Computed values

MoNi2TiZn2 (No. 164) | HSE06 hybrid DFT | computed energy gap 0.00 eV
Lu2Cu2S2TeSe (Cm) | HSE06 hybrid DFT (remark: without LO-TO splitting) | highest optical phonon frequency at Γ 264 cm⁻¹
Nb3Rh (Pm-3n) | TM | near-Fermi-level density of states (DOS, window half-width ≈ 0.2 eV) 0.747 states/eV per atom
AsGa3InPSb2 (No. 25) | PET-MAD-S 1.6 (machine-learned potential) | compression modulus 55 GPa
Cd3ZnSe3Te (Cm), at 3 GPa | PET-OMAD-S (machine-learned potential) (remark: without LO-TO splitting) | highest optical phonon frequency at Γ 215 cm⁻¹
ScGe2 (Cmcm) | SCAN+rVV10 | computed energy gap 0.00 eV; vs lab value: band gap = 0 eV (a metal, no gap)
Cu2S2Se2SiZn (No. 42) | r2SCAN meta-GGA (remark: without LO-TO splitting) | highest optical phonon frequency at Γ 458 cm⁻¹
C4GePb3SiSn (No. 1) | PET-OMAD-S (machine-learned potential) | average volume per atom 17.8 Å3/atom
HfTi2NbN4 (P3m1) | DFT (PBEsol) | elastic modulus C33 622.2 GPa | elastic modulus C44 110.3 GPa | Poisson's ratio (Voigt–Reuss–Hill average) 0.271 | polycrystalline longitudinal sound velocity 7.669 km s⁻¹ | polycrystalline shear wave velocity 4.298 km s⁻¹ | ΘD (elastic) 658.2 K
OSe2VY (No. 12), under 2.5 GPa pressure | PBEsol+DMFT | largest long-lived d-shell local moment in the paramagnetic state 2.166 μB | largest instantaneous d-shell moment m_inst 2.488 μB
BSF (P3m1), on the lattice of BSeF | r2SCAN+D3(BJ) | avg. NN distance rNN 1.578 Å | mean distance d_avg of the 3 nearest atoms from the S site 2.049 Å
C3Ta2VW (No. 160) | PBEsol+DMFT | largest long-lived d-shell local moment in the paramagnetic state 0.112 μB | largest instantaneous d-shell moment m_inst 1.794 μB | quasi-particle mass in units of the bare band mass 1.074
Na2Se3Zr (No. 12) | DFT (PBEsol) | average volume per atom 23.5 Å3/atom; vs lab value: volume = 23.81 Å³/atom (diffraction)
AuIn2Sn2 (No. 156) | r2SCAN+SOC | E_form -0.06 eV per atom
CuSiZn2 (No. 25) | DFT-LDA | computed energy gap 0.00 eV
GaN4Sc3 (No. 47), (010) in-plane biaxial strain of +1.6% | PBEsol0 | computed direct band gap 2.169 eV
ε-Au3In, -3% axial strain along [001] at fixed cross-section | PET-MAD-S 1.6 (machine-learned potential) | lowest zone-center optical phonon frequency (negative if imaginary) 44.60 cm⁻¹
Al4CoRh2 (No. 166) | DFT (PBEsol) | E_form -0.75 eV per atom
CF2Sc2 (No. 164) | DFT (PBEsol) | computed energy gap 0.92 eV
Na2AgTiF7 (Cm) | DD-RSH-CAM | computed energy gap 7.94 eV
Ge2Si3Sn (No. 119), -3.6% axial strain along [001] at fixed cross-section | DFT (PBEsol) | computed energy gap 0.00 eV
TaTi3C2N2 (P-6m2) | SCAN | near-Fermi-level density of states (DOS, window half-width ≈ 0.2 eV) 0.365 states/eV per atom
AlAsBGaInN3 (No. 1) | PET-MAD-S 1.6 (machine-learned potential) | average volume per atom 12.6 Å3/atom
YGaCO (R-3m) | HSE06 hybrid DFT | computed energy gap 1.57 eV